Simulation summary

formula	space group	functional	V/N [Å^3/atom]	measured
ThPt<sub>2</sub>Cu	R-3m, rhombohedral	r2SCAN	18.1	-
CoPtI4	P42/mcm	r²SCAN+U+rVV10	40.3	-
LiLaGeO<sub>4</sub>	I-4, tetragonal	r2SCAN	13.0	-
LiSr2Fe2N3	C2/c	r2SCAN	15.3	-
Ir<sub>2</sub>PdSi	I4/mcm, tetragonal	PBE	14.2	-
Na2YScO4	I-4m2	r2SCAN	12.4	-
K2NiMnCl6	P21/m	r²SCAN+U+rVV10	23.0	-
Li5Cr3O8	P1	r²SCAN+U	8.4	-
TmMgCu<sub>4</sub>	F-43m, cubic	r2SCAN	15.0	-
MnVI<sub>6</sub>	Fdd2, orthorhombic	r²SCAN+rVV10	34.7	-
K2FeTiSe4	P2/c	r2SCAN	24.1	-
BaMn<sub>2</sub>N<sub>2</sub>	P-3m1, trigonal	r2SCAN	14.8	-
RbFeZnAs<sub>2</sub>	P4<sub>2</sub>/mmc, tetragonal	r²SCAN+rVV10	23.2	-
scacchite (manganese chloride)	R-3m, rhombohedral	r2SCAN	23.8	-
Pb<sub>2</sub>(BF<sub>4</sub>)IF<sub>2</sub>	Cmm2, orthorhombic	optB86b-vdW	18.5	-
K2 O8 Rb1 Tb1 V2	P-3m1, trigonal	r²SCAN+rVV10	16.4	volume = 17.04 Å³/atom (diffraction)